DFT results

Measurements on MnO (Fm-3m) find a formation enthalpy of -385 kJ/mol (cubic, 298 K).
Task: estimate the PBEsol result for rocksalt manganese(II) oxide.
Answer: E_form -1.19 eV/atom

Task: estimate the r2SCANh result for RbY(TeO3)2 (Pnma).
Answer: E_form -2.03 eV/atom

Task: estimate the revTPSS result for cesium triborate (P2_12_12_1).
Answer: E_form -2.41 eV/atom

Q: What does RPBE give for η-carbide-type Ti4Ni2O?
A: The E_form is -1.00 eV/atom.

When RbSb (P212121) is measured, the formation enthalpy is -100 kJ/mol (298.15 K, National Bureau of Standards selected value).
Q: What does vdW-DF3-opt2 give for RbSb (rubidium antimonide) (P2_12_12_1)?
A: The E_form is -0.46 eV/atom.

Q: What does optB88-vdW give for crednerite CuMnO2?
A: The E_form is -1.43 eV/atom.

When ZnSeO3 (β) is measured, the formation enthalpy is -652.7 kJ/mol, or -1.353 eV/atom (298 K, approximate, derived from dissolution enthalpy, acid solution calorimetry).
Q: What does HSE06 give for zinc selenite (Pbca)?
A: The E_form is -1.12 eV/atom.

Q: What does vdW-DF-cx give for strontium thiogallate (Fddd)?
A: The E_form is -1.24 eV/atom.

Q: What does r2SCAN give for the Hf-Au compound HfAu (P4/nmm)?
A: The E_form is -0.59 eV/atom.

Experimentally, Zr5Pb3 (P63/mcm) has a formation enthalpy of -404 kJ/mol, or -0.524 eV per atom (give or take 0.032, by direct synthesis calorimetry).
Task: estimate the optB88-vdW result for Zr5Pb3 (P63/mcm).
Answer: E_form -0.25 eV/atom

In the lab, LiBO2 (P21/c) shows a formation enthalpy of -1032.2 kJ/mol, or -2.6745 eV/atom (298.15 K).
Q: What does r2SCAN0 give for monoclinic lithium metaborate?
A: The E_form is -2.59 eV/atom.

Q: What does PBE give for L12 TaRh3?
A: The E_form is -0.61 eV/atom.

Q: What does revPBE give for BaTiSi3O9 (P-6c2)?
A: The E_form is -2.79 eV/atom.

Task: estimate the HSEsol result for Zn2Mo3O8 (zinc molybdenum oxide) (P6_3mc).
Answer: E_form -1.92 eV/atom

Q: What does r2SCAN+rVV10 give for EuBiW2O9 (europium bismuth tungsten oxide) (Pnma)?
A: The E_form is -2.41 eV/atom.

Q: What does LDA give for manganese metagermanate (Pbca)?
A: The E_form is -1.66 eV/atom.